## lithium superoxide (LiO₂) (space group Pa3̄), under an applied pressure of 10 GPa
DFT (PBEsol) results
density of states within about 0.4 eV of the Fermi level: 1.069 states/eV per atom

## C₂₆H₁₆O₂ (space group P2₁/c), under an applied pressure of 0.5 GPa
rVV10 results
volume: 9.2 Å³/atom
observed: C26H16O2 (P21/c) at ambient pressure: volume = 10.26 Å³/atom (296 K, diffraction)

## Ga2BN3 (space group Imm2), at 10 GPa
evGW@r2SCAN results
theoretical smallest direct gap: 4.921 eV

## C₁₆H₄Cl₄N₄ (space group P1̄)
DFT-LDA results
theoretical smallest direct gap: 1.604 eV

## HfV₂SSe₅ (space group P3m1), at the lattice parameters of HfZr₂SSe₅
HSE12 results
magnetic moment: 0.25 μB/atom

## MgZn₄S₄Se (space group Imm2)
vdW-DF3-opt2 results
formation energy: -1.00 eV/atom

## Mn₂Pd₃Ag₄Au₂ (space group C2/m), spin polarization neglected
AM05 results
remark: doubtful: it includes the strain energy of another functional's geometry
energy relative to the ferromagnetic start: 1857 meV per Mn atom

## KTlMnSnI6 (space group R3), on the lattice of TlAgMnSnI6
DFT (PBEsol) results
largest spin moment on one atom: 4.126 μB

## Ta₃Ni₄Cu (space group Pmmm)
DFT (PBEsol) results
formation energy: -0.09 eV/atom

## Y3Zn2Ga (space group P-3m1), +0.8% biaxial strain in the (0001) plane
DFT-LDA results
density of states within about 0.2 eV of the Fermi level: 0.933 states/eV per atom

## SrGaSiH (space group P3m1), (101̄0) in-plane biaxial strain of -1.2%
HSE06 hybrid DFT results
electron effective mass: 0.27 m_e

## Zn2Pb2SSe2Te (space group Amm2)
B1WC results
theoretical smallest direct gap: 1.779 eV
median energy of the optical transitions: 4.482 eV

## SrSiNbVO₈ (space group P3)
HSE06 hybrid DFT results
theoretical smallest direct gap: 4.633 eV

## Cs₂SiAsP (space group Ima2)
PET-OMAD-S (machine-learned potential) results
shear modulus (Hill average): 8.09 GPa
Young's modulus (Hill average): 21.00 GPa
Poisson's ratio (Hill average): 0.299
longitudinal speed of sound in a polycrystal: 2.658 km/s
transverse speed of sound in a polycrystal: 1.424 km/s
elastic Debye temperature: 147.2 K

## W₃Co₂Al₃ (space group P6̄2m), (112̄0) in-plane biaxial strain of -1.2%
r2SCAN meta-GGA results
lattice constant a: 6.926 Å
lattice constant c: 2.687 Å
density: 11.00 g/cm³
mean distance to the nearest neighbour: 2.575 Å
shortest distance from Co to its first shell of neighbours: 2.542 Å
longest distance from Co to its first shell of neighbours: 2.748 Å

## Ba₂NiCu₃Si₂ (space group P3m1)
MACE-MPA-0 (machine-learned potential) results
formation energy: -0.31 eV/atom